Calculated properties

crystal & symmetry & case & lab value & theory & remark & result \\
\hline
Zr3Ta2Nb2N7 & R3m & on the lattice of Ti3Ta2Nb2N7 & - & LDA & - & density of states within about 0.4 eV of the Fermi level 0.345 states/eV per atom \\
BiSb$_{3}$Se$_{3}$Te$_{3}$ & R3m & (001) in-plane biaxial strain of +2.4%, no out-of-plane cell relaxation & - & PBE+D3(BJ) & doubtful: the gap is so narrow that the bands may be crossed or inverted & calculated band gap 0.13 eV \\
PtAu & R-3m & -0.8% biaxial strain in the (0001) plane & - & GGA-PBE & - & density of states within about 0.2 eV of the Fermi level 0.544 states/eV per atom; mean Fermi velocity 6.718 10⁵ m/s \\
In4Al2N4AsP & Cm & +1% uniaxial strain along [010] & - & PET-MAD-S 1.6+D3(BJ) (machine-learned potential) & - & volume 17.0 Å³ per atom \\
ZrTi$_{3}$Mo$_{4}$Si$_{8}$ & C2 & -0.75% [100] uniaxial strain & - & GGA-PBE & - & density of states within about 0.4 eV of the Fermi level 0.602 states/eV per atom \\
BaSrOSe & P4/mmm & fixed BaSrOS cell & - & GGA-PBE & - & mean distance to the nearest neighbour 2.891 Å; mean distance from the Se site to its 6 nearest neighbours 2.950 Å \\
Rb5AgTe3 & P-62m & - & - & HSE06@PBE & - & calculated smallest direct gap 1.828 eV \\
CrPtPdNi & Cmmm & - & - & PET-OMat-S (machine-learned potential) & without LO-TO splitting & highest zone-center phonon frequency 252 cm⁻¹ \\
SnGe$_{3}$Se$_{3}$Te & Pm & [100], [010] shear strain component = +1.8% & - & SCAN & doubtful & mean electron effective mass 0.23 electron masses \\
cubic CsCdCl3 & Pm-3m & - & volume 28.12 Å³/atom (diffraction) & GGA-PBEsol & - & volume 28.3 Å³ per atom \\
CdMn3Te4 & P-3m1 & - & - & GGA-PBE & - & volume 24.9 Å³ per atom \\
ordered CdS$_{0.125}$Se$_{0.875}$ & Pm & [100], [001] shear strain component = +6.75% & - & HSE06@PBE & - & calculated band gap 1.39 eV \\